Crystal & Space group & Case & Functional & Remark & Result & measured \\
\hline
Ga3PO7 & R3m & on the lattice of Al3PO7 & AM05 & - & theoretical band-gap energy 4.31 eV & - \\
ZrAgZn2 & F-43m & - & HISS & - & C44 54.89 GPa; Poisson's ratio ν$_H$ in the Hill approximation 0.360; v$_L$ (polycrystal) 4.424 km/s; speed of sound (shear waves, polycrystal) 2.071 km/s; Debye temperature from elastic constants 269.9 K & - \\
MgNbPt$_2$ & P4/mmm, no. 123 & - & HSE06 hybrid DFT & - & theoretical band-gap energy 0.00 eV & - \\
MgCd3SSe3 & R3m & +2% biaxial strain in the (0001) plane & DFT (PBEsol) & - & E(ε) − E(0) 5.757 meV/atom; avg. in-plane stress (+ = tension) 1.708 GPa & - \\
Li5PTe & P4/mmm & - & MACE-MPA-0 (machine-learned potential) & - & C44 42.75 GPa; Poisson's ratio ν$_H$ in the Hill approximation 0.224; v$_L$ (polycrystal) 5.362 km/s; speed of sound (shear waves, polycrystal) 3.199 km/s; Debye temperature from elastic constants 407.3 K & - \\
Cl$_2$CuLi$_4$N & Immm, no. 71 & - & HSE06 hybrid DFT & - & theoretical min. direct gap 2.530 eV & - \\
Al$_3$MoNbTi$_3$ & P4mm, no. 99 & - & SevenNet-l3i5 (machine-learned potential) & doubtful: it relaxed to a cell whose proportions differ from the given one's by over 8% & polycrystalline shear modulus in the Voigt-Reuss-Hill approximation 34.79 GPa; modulus of elasticity (Hill average) 96.06 GPa; C11 149.6 GPa; C12 124.8 GPa; C13 121.9 GPa; C33 172.7 GPa & - \\
Mg$_2$STe & R3m, no. 160 & - & HSE06 hybrid DFT & - & softest optical mode frequency at q = 0 (negative if unstable) 31.37 cm⁻¹ & - \\
Ba$_2$NiO$_6$Pd & P3m1, no. 156 & - & r2SCAN meta-GGA & doubtful & V/N 14.1 A^3/atom & - \\
NiW & Cmcm, no. 63 & - & DFT (PBEsol) & - & theoretical band-gap energy 0.00 eV & - \\
L10 NiFe & P4/mmm & +1.5% biaxial strain in the (110) plane & vdW-DF2 & without LO-TO splitting & ω$_{max}$(Γ) 247 cm⁻¹ & - \\
Sr2TiNbO6 & I4/m & +2% uniaxial strain along [110] & DFT (PBEsol) & - & electronic DOS in a window of about ±0.2 eV centered on the Fermi energy 0.213 states/eV per atom; E(ε) − E(0) 4.212 meV/atom; applied uniaxial stress (σ > 0 for tension) 5.351 GPa & - \\
CsRbTe$_2$ & Pmc2$_1$, no. 26 & -2% biaxial strain in the (001) plane & HSE06 hybrid DFT & - & distance from Rb to its farthest first-shell neighbor 4.167 Å & - \\
Ag$_2$CdSe$_3$SiTe & Cm, no. 8 & - & SOGGA & - & E$_{form}$ -0.23 eV per atom & - \\
Fe$_6$PbSi & P4/mmm, no. 123 & - & DFT-LDA & - & net spin moment 1.36 Bohr magnetons per atom & - \\
wurtzite TeZn & P6$_3$mc, no. 186 & +2.25% shear strain between [0001] and [1-100] & r2SCAN meta-GGA & - & E(ε) − E(0) 0.949 meV/atom; τ 0.472 GPa & - \\
S$_2$TeZn$_3$ & I2$_1$2$_1$2$_1$, no. 24 & +3% biaxial strain in the (001) plane & r2SCAN meta-GGA & - & distance from Zn to its farthest first-shell neighbor 2.663 Å; ε$_⊥$ (normal to the (001) plane) -2.300 % & - \\
HfO2 & P42/nmc & +1.2% biaxial strain in the (100) plane & SCAN+rVV10 & - & E(ε) − E(0) 2.689 meV/atom; avg. in-plane stress (+ = tension) 3.403 GPa & - \\
CaPd$_2$Si$_2$Sr & P4mm, no. 99 & - & DFT (PBEsol) & - & theoretical band-gap energy 0.00 eV & - \\
MgTe$_4$Zn$_3$ & Pm, no. 6 & - & HSE06 hybrid DFT & - & theoretical band-gap energy 2.21 eV & MgTe4Zn3 (alloy, F-43m): band gap 2.4 eV (UV-vis-NIR transmittance) \\
half-Heusler TiPdSn & F-43m & - & PET-OMAD-S (machine-learned potential) & - & polycrystalline shear modulus in the Voigt-Reuss-Hill approximation 47.24 GPa; modulus of elasticity (Hill average) 126.5 GPa; C11 182.1 GPa; C12 104.5 GPa; C44 53.90 GPa; Poisson's ratio ν$_H$ in the Hill approximation 0.338 & - \\
Al$_4$As$_4$InSb & R3m, no. 160 & - & HISS & - & theoretical band-gap energy 1.68 eV & - \\
RhMnCaP2 & I-4m2 & +1% uniaxial strain along [100] & r2SCAN meta-GGA & - & V/N 15.5 A^3/atom & - \\
Cd$_2$HgMgS$_4$ & P3m1, no. 156 & - & DFT (PBEsol) & - & C13 44.07 GPa; C33 90.60 GPa; C44 14.86 GPa; Poisson's ratio ν$_H$ in the Hill approximation 0.371; v$_L$ (polycrystal) 4.087 km/s; speed of sound (shear waves, polycrystal) 1.851 km/s & - \\